{"compound": "magnesiochromite (MgCr2O4)", "method": "revTPSS", "cell parameter a [angstrom]": 8.348, "experimental value": "a = 8.319 Å (cubic spinel, powder, 300 K, X-ray diffraction)"}
{"compound": "AlSb", "method": "RPBE", "cell parameter a [angstrom]": 6.277, "experimental value": "a = 6.136 Å (zincblende, 298 K)"}
{"compound": "Bi4Si3O12", "space_group": "#220", "method": "vdW-DF3-opt2", "cell parameter a [angstrom]": 10.310, "experimental value": "a = 10.3 Å (diffraction)"}
{"compound": "HoAu2", "space_group": "I4/mmm", "method": "LAK", "cell parameter a [angstrom]": 3.777, "length of lattice vector c [angstrom]": 9.188, "experimental value": "a = 3.676, c = 8.934 Å (CaC2 type)"}
{"compound": "tetragonal NaBH4", "space_group": "#137", "method": "LAK", "cell parameter a [angstrom]": 4.282, "length of lattice vector c [angstrom]": 5.781, "experimental value": "a = 4.332, c = 5.869 Å (10 K, neutron powder diffraction)"}
{"compound": "Pd2In3", "space_group": "P-3m1", "method": "RPBE", "cell parameter a [angstrom]": 4.675, "length of lattice vector c [angstrom]": 5.645, "experimental value": "a = 4.53, c = 5.5 Å (D5_13 type)"}
{"compound": "NbIr", "space_group": "#123", "method": "BLYP", "cell parameter a [angstrom]": 2.916, "length of lattice vector c [angstrom]": 3.942, "experimental value": "a = 2.848, c = 3.863 Å (diffraction)"}
{"compound": "KDP-type NH6AsO4", "method": "vdW-DF3-opt2", "cell parameter a [angstrom]": 7.608, "length of lattice vector c [angstrom]": 7.752, "experimental value": "a = 7.679, c = 7.715 Å (tetragonal, paraelectric, 216 K)"}
{"compound": "CsCl-type TmAu", "space_group": "Pm-3m", "method": "HSE06+D3", "cell parameter a [angstrom]": 3.473, "experimental value": "a = 3.52 Å (diffraction)"}
{"compound": "CrC6O6", "space_group": "Pnma", "method": "PBE0", "cell parameter a [angstrom]": 12.603, "b [angstrom]": 11.683, "length of lattice vector c [angstrom]": 6.733, "experimental value": "a = 11.474, b = 10.894, c = 6.189 Å (11 K, diffraction, on the paper's own axes)"}
{"compound": "La2S3", "space_group": "Pnma", "method": "RPBE", "cell parameter a [angstrom]": 7.723, "b [angstrom]": 4.192, "length of lattice vector c [angstrom]": 16.061, "experimental value": "a = 7.66, b = 4.22, c = 15.95 Å (diffraction, on the paper's own axes)"}
{"compound": "spinel-type K2Cd(CN)4", "method": "SCAN", "cell parameter a [angstrom]": 12.804, "experimental value": "a = 12.87 Å (H1_1 (spinel type), diffraction)"}
{"compound": "matlockite-type SrClF", "space_group": "#129", "method": "DFT-PBE", "cell parameter a [angstrom]": 4.166, "length of lattice vector c [angstrom]": 7.055, "experimental value": "a = 4.126, c = 6.958 Å"}
{"compound": "α-WB", "space_group": "#141", "method": "r²SCAN0", "cell parameter a [angstrom]": 3.113, "length of lattice vector c [angstrom]": 16.826, "experimental value": "a = 3.115, c = 16.92 Å (α-MoB type, tetragonal)"}
{"compound": "NaCl-type LaP", "method": "MS2", "cell parameter a [angstrom]": 6.034, "experimental value": "a = 6.02 Å (cubic)"}
{"compound": "Mn5Si3-type Zr5Si3", "space_group": "#193", "method": "SCAN", "cell parameter a [angstrom]": 7.995, "length of lattice vector c [angstrom]": 5.567, "experimental value": "a = 7.87, c = 5.547 Å (Mn5Si3 type)"}
{"compound": "trirutile CoSb2O6", "method": "DFT-PBE", "cell parameter a [angstrom]": 4.724, "length of lattice vector c [angstrom]": 9.466, "experimental value": "a = 4.64, c = 9.25 Å (trirutile)"}
{"compound": "defect chalcopyrite ZnGa2Se4", "space_group": "#82", "method": "r²SCAN+D3", "cell parameter a [angstrom]": 5.527, "length of lattice vector c [angstrom]": 10.860, "experimental value": "a = 5.496, c = 10.99 Å (defect chalcopyrite, 298 K, structure assignment uncertain)"}
{"compound": "ZrS3", "space_group": "#11", "method": "r²SCAN+D4", "cell parameter a [angstrom]": 5.155, "b [angstrom]": 3.640, "length of lattice vector c [angstrom]": 9.075, "unit-cell angle β [deg]": 97.33, "experimental value": "a = 5.134, b = 3.636, c = 9.003 Å (powder XRD, on the paper's own axes)"}
{"compound": "gamma-Ge3N4", "method": "OFR2", "cell parameter a [angstrom]": 8.239, "experimental value": "a = 8.213 Å (γ, spinel)"}
{"compound": "scheelite-type CaMoO4", "method": "SCAN", "cell parameter a [angstrom]": 5.211, "length of lattice vector c [angstrom]": 11.336, "experimental value": "a = 5.227, c = 11.449 Å (scheelite, tetragonal, powder XRD)"}
{"compound": "full-Heusler Ru2VSi", "method": "optB86b-vdW", "cell parameter a [angstrom]": 5.905}
{"compound": "Ba2ZnWO6", "space_group": "Fm-3m", "method": "r²SCAN+D4", "cell parameter a [angstrom]": 8.107, "experimental value": "a = 8.122 Å (experimental value quoted from Iwakura et al.)"}
{"compound": "1T-ZrS2", "space_group": "#164", "method": "vdW-DF3-opt2", "cell parameter a [angstrom]": 3.650, "length of lattice vector c [angstrom]": 5.781, "experimental value": "a = 3.69 Å (CdI2 type)"}
{"compound": "BaCuSeF", "space_group": "#129", "method": "r²SCAN+D4", "cell parameter a [angstrom]": 4.205, "length of lattice vector c [angstrom]": 9.140, "experimental value": "a = 4.239, c = 9.122 Å"}
{"compound": "Rb3Ti3O(PO4)3(P2O7)", "space_group": "#29", "method": "r²SCANh", "cell parameter a [angstrom]": 18.314, "b [angstrom]": 6.299, "length of lattice vector c [angstrom]": 14.806, "experimental value": "a = 18.297, b = 6.304, c = 14.794 Å (orthorhombic, single crystal, 296.15 K, single-crystal XRD, on the paper's own axes)"}
{"compound": "B2 CoAl", "method": "optB88-vdW", "cell parameter a [angstrom]": 2.845, "experimental value": "a = 2.86 Å"}
{"compound": "BaSm2ZnO5", "space_group": "Pnma", "method": "DFT-HSE06", "cell parameter a [angstrom]": 12.546, "b [angstrom]": 5.798, "length of lattice vector c [angstrom]": 7.217, "experimental value": "a = 12.575, b = 5.804, c = 7.198 Å (diffraction, on the paper's own axes)"}
{"compound": "CaB6", "space_group": "Pm-3m", "method": "r²SCAN0", "cell parameter a [angstrom]": 4.129, "experimental value": "a = 4.154 Å (D2_1)"}
{"compound": "D03 Fe3Ga", "method": "DFT-PBE", "cell parameter a [angstrom]": 5.758, "experimental value": "a = 5.812 Å"}
{"compound": "orthorhombic InVO4", "method": "r²SCAN+D4", "cell parameter a [angstrom]": 5.741, "b [angstrom]": 8.469, "length of lattice vector c [angstrom]": 6.621, "experimental value": "a = 5.758, b = 8.53, c = 6.587 Å (powder X-ray diffraction, on the paper's own axes)"}
{"compound": "cubic SrTiO3", "method": "optB86b-vdW", "cell parameter a [angstrom]": 3.910, "experimental value": "a = 3.904 Å (cubic perovskite, 300 K, X-ray diffraction)"}